Within SCAN, ZrMn6Al3As3 (#187) is found to have an electronic DOS in a window of about ±0.4 eV centered on the Fermi energy of 0.384 states/eV per atom, a spin polarization around the Fermi energy of -15.63 % and a largest single-site spin moment (m_max) of 2.404 μB.

AlNbC2 (#156) was studied in AM05, where its electronic DOS in a window of about ±0.4 eV centered on the Fermi energy equals 0.166 states/eV per atom.

Within r2SCAN, RhCu5Al6 (#47) (remark: doubtful) is found to have an electronic DOS in a window of about ±0.4 eV centered on the Fermi energy of 0.213 states/eV per atom.

Pd8Pb3Si (P-6m2) was studied in PBEsol, where its electronic DOS in a window of about ±0.4 eV centered on the Fermi energy equals 0.461 states/eV per atom.

Within LDA, WTiMo2S8 (#187) is found to have an electronic DOS in a window of about ±0.4 eV centered on the Fermi energy of 0.151 states/eV per atom.

InCuO (#111) was studied in PBEsol, where its electronic DOS in a window of about ±0.4 eV centered on the Fermi energy equals 0.392 states/eV per atom.

Within LDA, Hf2Zr3NbN6 (#156) is found to have an electronic DOS in a window of about ±0.4 eV centered on the Fermi energy of 0.295 states/eV per atom.

vesignieite (BaH2Cu3V2O10) (#12) was studied in r2SCAN, where its electronic DOS in a window of about ±0.4 eV centered on the Fermi energy equals 0.343 states/eV per atom.

InLiO (#12) was studied in LDA, where its electronic DOS in a window of about ±0.4 eV centered on the Fermi energy equals 0.173 states/eV per atom.

NbTi3O8 (P2/m) (+4.5% shear strain between [010] and [001]) was studied in GFN1-xTB (tight binding) (remark: doubtful: the cells may differ in a second way, such as a distortion that only some of them made, so their differences needn't come from the stated change), where its electronic DOS in a window of about ±0.4 eV centered on the Fermi energy equals 0.330 states/eV per atom, its energy relative to the unstrained structure equals 1.943 meV/atom and its shear stress equals 3.122 GPa.

LiNb4O5F (#123) was studied in PBEsol, where its electronic DOS in a window of about ±0.4 eV centered on the Fermi energy equals 0.238 states/eV per atom.

Within r2SCAN+SOC, HfTi2W3N6 (#156) (+2% biaxial strain in the (0001) plane) is found to have an electronic DOS in a window of about ±0.4 eV centered on the Fermi energy of 0.385 states/eV per atom.

VSTe (P3m1) was studied in rVV10, where its electronic DOS in a window of about ±0.4 eV centered on the Fermi energy equals 0.782 states/eV per atom, its spin polarization around the Fermi energy equals 54.95 % and its largest single-site spin moment (m_max) equals 1.179 μB.

HfV3Si8 (Amm2) (+1.5% uniaxial strain along [001]) was studied in rSCAN, where its electronic DOS in a window of about ±0.4 eV centered on the Fermi energy equals 0.467 states/eV per atom.

Within PW91, Ba4Bi3 (#220) (+1.5% biaxial strain in the (111) plane, other dimensions held) (remark: doubtful) is found to have an electronic DOS in a window of about ±0.4 eV centered on the Fermi energy of 0.620 states/eV per atom.

Sn4S7Te (P3m1) (+3% biaxial strain in the (0001) plane) was studied in PBE+D3(BJ), where its electronic DOS in a window of about ±0.4 eV centered on the Fermi energy equals 0.145 states/eV per atom, its energy relative to the unstrained structure equals 16.14 meV/atom and its average of the two in-plane principal stresses (tension taken as positive) equals 3.555 GPa.

Within PBE, WMoAl10 (#149) (at 4 GPa) is found to have an electronic DOS in a window of about ±0.4 eV centered on the Fermi energy of 0.186 states/eV per atom.

Within PBEsol, VRu2TaO8 (#35) (on the lattice of VNb2TaO8) is found to have an electronic DOS in a window of about ±0.4 eV centered on the Fermi energy of 0.448 states/eV per atom, a spin polarization around the Fermi energy of -1.88 % and a largest single-site spin moment (m_max) of 0.280 μB.

Within r2SCAN, HfZrCrN3 (#156) (-0.75% uniaxial strain along [1-100]) is found to have an electronic DOS in a window of about ±0.4 eV centered on the Fermi energy of 0.267 states/eV per atom and a largest single-site spin moment (m_max) of 2.340 μB.

Li8WO6 (#148) was studied in SCAN (remark: doubtful), where its electronic DOS in a window of about ±0.4 eV centered on the Fermi energy equals 0.423 states/eV per atom.

VCoSi (#38) (+3% biaxial strain in the (001) plane) was studied in PBEsol, where its electronic DOS in a window of about ±0.4 eV centered on the Fermi energy equals 1.022 states/eV per atom and its average of the two in-plane principal stresses (tension taken as positive) equals 12.22 GPa.

Within PBEsol, CrSb2 (Pnn2) (-1.2% uniaxial strain along [010]) is found to have an electronic DOS in a window of about ±0.4 eV centered on the Fermi energy of 0.368 states/eV per atom, a largest single-site spin moment (m_max) of 2.452 μB, an energy relative to the unstrained structure of 1.429 meV/atom and a σ_uniaxial (tensile > 0) of -1.739 GPa. In experiments on unstrained CrSb2 (orthorhombic marcasite, Pnnm), the ordered moment is 1.9 μB (for Cr, neutron diffraction).

MnAu (#221) was studied in AM05, where its electronic DOS in a window of about ±0.4 eV centered on the Fermi energy equals 0.588 states/eV per atom and its largest single-site spin moment (m_max) equals 3.739 μB. Measurements on MnAu (phase not stated) find an ordered moment of 4.6 μB (for Mn, neutron diffraction).

Within PBE, InNaO (#123) is found to have an electronic DOS in a window of about ±0.4 eV centered on the Fermi energy of 0.238 states/eV per atom.